Computed values

Compound & Space group & measured & Method & Heat of formation [eV/atom] \\
\hline
rhombohedral caesium hexafluoroantimonate & R$\bar{3}$, rhombohedral & - & r²SCANh & -2.83 \\
Li2BeH4 & I-42d & - & r2SCAN meta-GGA & -0.34 \\
monoclinic TaSCl$_{2}$ & C2/m, monoclinic & - & rev-vdW-DF2 & -1.15 \\
vacancy-ordered double perovskite Rb$_{2}$MoBr$_{6}$ & - & - & r²SCAN+U+rVV10 & -1.33 \\
BiTeBr & P3m1 & formation enthalpy = -127.2 kJ/mol (298 K, from decomposition vapour pressure data) & vdW-DF-cx & -0.47 \\
tetragonal NaBaTa$_{2}$O$_{6}$ & P4/mmm, tetragonal & - & r2SCAN meta-GGA & -3.02 \\
orthorhombic Co$_{2}$CrBr$_{6}$ & Pnnm, orthorhombic & - & r²SCAN+U+rVV10 & -0.72 \\
orthorhombic CrV$_{2}$O$_{5}$ & Cmc2$_{1}$, orthorhombic & - & r²SCAN+U & -2.43 \\
orthorhombic MgF$_{2}$·5H$_{2}$O & Pbcn, orthorhombic & - & r²SCAN+D3 & -1.50 \\
CdS & Cmcm & CdS (P63mc): formation enthalpy = -161.9 kJ/mol (single crystal, 298 K) & DFT (PBE) & -0.43 \\
triclinic Bi$_{3}$O$_{2}$ClF$_{4}$ & P$\bar{1}$, triclinic & - & r²SCAN+rVV10 & -2.04 \\
Zr2I3Br & Cm & - & r²SCAN+rVV10 & -1.14 \\